crystal; symmetry; case; functional; remark; result; experiment
RbNa2H3; No. 71; constrained to the CsNa2H3 lattice; r²SCAN; -; "avg. NN distance rNN 2.442 Å; mean distance between the rubidium site and the 8 closest atoms 3.237 Å"; -
HfTiZrSn; No. 99; constrained to the HfTiNbSn lattice; GGA-PBEsol; -; calculated Eg 0.00 eV; -
Ag2HgSiS3Te; No. 8; -; mBEEF; -; V/N 25.0 A^3/atom; -
Na3Br2Cl; No. 63; -; DFT-LDA; -; V/N 22.9 A^3/atom; -
Zn3SSeTe; No. 8; [001], [010] shear strain component = +3.38%; r²SCAN; -; static dielectric constant ε0 9.8; -
Cs2CaICl3; No. 71; -; r2SCAN+D3(BJ); -; calculated Eg 5.01 eV; -
CsAgI2; No. 129; -; LDA+SOC; doubtful: it includes the strain energy of another functional's geometry; formation energy -1.09 eV/atom; -
ordered MgS0.2Te0.8; No. 160; -; GGA-PBEsol; -; calculated Eg 1.81 eV; -
InGa3Te2Se2; R3m; +0.5% biaxial strain in the (0001) plane; r2SCAN+D4; -; "energy difference ΔE with respect to the unstrained lattice 0.416 meV/atom; ⟨σ∥⟩ (tension positive) 0.459 GPa"; -
Y3AgGa2; No. 123; -; PET-OMat-S (machine-learned potential); -; "arithmetic mean of the Voigt and Reuss shear moduli 25.90 GPa; E_Hill 68.41 GPa; single-crystal elastic constant C11 76.59 GPa; single-crystal elastic constant C12 55.43 GPa; single-crystal elastic constant C13 56.83 GPa; single-crystal elastic constant C33 81.53 GPa"; -
K4Ga3BC4; No. 44; -; HSE; -; V/N 16.5 A^3/atom; -
V4WRu; No. 65; under biaxial strain of -3% in the (001) plane; r²SCAN; -; wavenumber of the lowest-lying optical phonon at the Brillouin zone centre (negative if imaginary) 181.9 cm^-1; -
33R-SiC; -; under biaxial strain of +0.5% in the (11-20) plane; r²SCAN; -; V/N 10.4 A^3/atom; unstrained SiC (P3m1): volume = 10.34 Å³/atom (diffraction)
Hf2Nb2CN3; No. 47; -; GGA-PBEsol; -; "density of electronic states g(E) within roughly 0.2 eV on either side of the Fermi level 0.366 states/eV per atom; arithmetic mean of the Voigt and Reuss shear moduli 179.3 GPa; E_Hill 448.2 GPa; Poisson's ratio (Voigt–Reuss–Hill average) 0.250; polycrystalline longitudinal sound velocity 6.938 km s⁻¹; transverse wave speed cT in a polycrystalline solid 4.005 km s⁻¹"; -
Rb2AuBr; No. 225; constrained to the Cs2AuBr lattice; vdW-DF3-opt2; -; wavenumber of the lowest-lying optical phonon at the Brillouin zone centre (negative if imaginary) 47.01 cm^-1; -
fluorite-type NiSi2; -; under biaxial strain of +2.4% in the (111) plane; r2SCAN+rVV10; -; "product of resistivity and electron mean free path in the ab plane 12.41 10⁻¹⁶ Ω m²; ρλ along the c-axis 15.71 10⁻¹⁶ Ω m²; energy difference ΔE with respect to the unstrained lattice 14.50 meV/atom; ⟨σ∥⟩ (tension positive) 6.909 GPa"; -